Simulation summary

SevenNet-l3i5 (machine-learned potential) predicts that YScO3 [P3m1] has a ΔHf of -3.44 eV per atom.
DFT (r2SCAN) gives SnGe2Te3 [Cm] a ΔHf of -0.10 eV per atom.
DFT (r2SCAN) gives ε-FeSi [P213] (at 8 GPa) a volume of 10.5 Å³ per atom.
DFT (PBEsol) gives titanium nickel tin [F-43m] (on the lattice of HfNiSn) a net magnetization of 0.00 μB per atom.
PBE+D3(BJ) gives indium gallium oxide (InGaO3) [R-3] a ΔHf of -1.71 eV per atom.
optB88-vdW+U predicts that titanium niobium oxide (TiNbO4) [Cmmm] has a volume of 11.4 Å³ per atom.
SCAN predicts that bismuth iron aluminum oxide (BiFe2AlO6) [R3] (-1.6% biaxial strain in the (0001) plane) has a harmonic mean of the directional hole effective masses of 1.430 mₑ and a maximum atom-resolved spin moment of 3.971 Bohr magnetons.
DFT (PBEsol) gives MnGe3SSe3 [R3m] (remark: doubtful: the gap is so narrow that the bands may be inverted) an effective mass of electrons of 0.14 mₑ.
PET-OMAD-S (machine-learned potential) predicts that BaSrScNbO6 [P4/nmm] (-3.6% uniaxial strain along [110]) has a volume of 13.2 Å³ per atom.
PBE+U predicts that calcium cobalt vanadium oxide (Ca3CoVO6) [C2/c] has a ΔHf of -2.77 eV per atom.
PBE+D3(BJ) predicts that intermetallic TlBi [P4/mmm] has a volumetric mass density of 11.24 g/cm³, a nearest-neighbor distance averaged over all atoms of 3.397 Å, a lattice parameter along the a axis of 3.397 Å, a unit-cell parameter c of 5.293 Å and an average distance from the Tl site to its 8 nearest neighbors of 3.486 Å.
DFT-LDA gives scandium aluminate [R3c] a C13 of 100.2 GPa, a C33 of 254.2 GPa, a C44 of 111.4 GPa, a Poisson's ratio (Hill) of 0.264, a longitudinal sound velocity vl (polycrystalline) of 8.991 km s⁻¹ and a shear sound speed (polycrystalline) of 5.090 km s⁻¹. In experiments on ScAlO3 (perovskite, Pnma), the longitudinal speed of sound is 10.08 km/s (isotropic aggregate value) and the transverse speed of sound is 5.72 km/s (isotropic aggregate).
DFT (PBEsol) gives Ru3Ag [Cmmm] a volumetric mass density of 12.18 g/cm³, a nearest-neighbor distance averaged over all atoms of 2.696 Å, a lattice parameter along the a axis of 5.411 Å, a b-axis lattice constant of 7.685 Å, a unit-cell parameter c of 2.696 Å and an average distance from the Ru site to its 12 nearest neighbors of 2.706 Å.
rev-vdW-DF2 gives tin copper oxide (SnCuO2) [P4mm] (remark: doubtful) an electronic DOS in a window of about ±0.2 eV centered on the Fermi energy of 0.300 states/eV per atom.
DFT (PBEsol) gives magnesium manganese sulfide (MgMn4S6) [R-3] an electronic DOS in a window of about ±0.4 eV centered on the Fermi energy of 0.572 states/eV per atom, a spin polarization near EF of -1.47 % and a maximum atom-resolved spin moment of 3.154 Bohr magnetons.
GW (G0W0@PBE) gives cubic lanthanum aluminate (+3% uniaxial strain along [001], other dimensions held) a computed minimum direct energy gap of 4.638 eV. In the lab, unstrained LaAlO3 (R-3c) shows a band gap of 5.6 eV (single crystal, optical measurement).
PET-OMAD-S (machine-learned potential) gives delafossite CuInO2 [R-3m] a frequency of the lowest Γ-point optical mode (negative values denote imaginary frequencies) of 116.7 cm-1.
DFT (PBEsol) gives ordered Si0.5Ge0.5 [R3m] (-2% biaxial strain in the (11-20) plane) a strain energy of 10.23 meV atom⁻¹ and an average in-plane stress (σxx + σyy)/2 (tensile > 0) of -3.840 GPa.
PBE+D3(BJ) gives YTaBr2Cl6 [P1] (remark: doubtful) a harmonic mean of the directional hole effective masses of 2.398 mₑ.
DFT (PBE) predicts that a 2D sheet of hafnium vanadium sulfide (HfVS4) (+1% biaxial strain in its plane) has a vacuum work function of 5.93 eV.
MACE-MPA-0 (machine-learned potential) gives MnAsS [Pnma] (remark: not the ground state) a compression modulus of 28 GPa.
PET-OMat-S (machine-learned potential) gives lanthanum ruthenium bismuth oxide (LaRu2BiO6) [R32] a frequency of the lowest Γ-point optical mode (negative values denote imaginary frequencies) of -148.1 cm-1.
DFT (r2SCAN) predicts that RuAl3 [R-3m] has a ΔHf of -0.26 eV per atom.
GFN1-xTB (tight binding) gives W2Se3S [Cm] (-3% biaxial strain in the (100) plane) a computed bandgap of 1.31 eV.
DFT (PBE) predicts that ordered Mg0.75Hg0.25O [Cmmm] (remark: without LO-TO splitting) has a highest-frequency Γ mode without LO–TO splitting of 545 cm-1.
DFT (PBEsol) gives intermetallic MoFeNi2 [Pmmm] (+3% biaxial strain in the (001) plane) a computed bandgap of 0.00 eV.
DFT (r2SCAN) predicts that chalcopyrite lithium indium telluride [I-42d] has a volume of 33.3 Å³ per atom.
PBE+D3(BJ) predicts that AlBP2 [P-3m1] (at 4 GPa) has a lattice parameter along the a axis of 3.208 Å, a unit-cell parameter c of 12.28 Å, a volumetric mass density of 3.028 g/cm³, a nearest-neighbor distance averaged over all atoms of 2.083 Å, a shortest B–neighbor distance in the first coordination shell of 1.911 Å and a distance from B to its farthest first-shell neighbor of 1.911 Å.
DFT (PBE) gives intermetallic RhCo [P3m1] (-2.4% biaxial strain in the (0001) plane) a net magnetization of 0.87 μB per atom.
DFT (PBE) predicts that intermetallic HfZrWMo3 [R3m] (+3% biaxial strain in the (0001) plane, other dimensions held) has an electronic DOS in a window of about ±0.2 eV centered on the Fermi energy of 0.526 states/eV per atom.
DFT-LDA gives a 2D sheet of W2MoS4Se2 (remark: doubtful) an ionization potential (IP) of 6.06 eV.
r²SCAN+D3(BJ) predicts that SnSSe [P3m1] (P3m1 order with 10% unlike pairs) has a total energy minus that of the P3m1 configuration in which 20% of pairs are unlike of -0.070 meV atom⁻¹.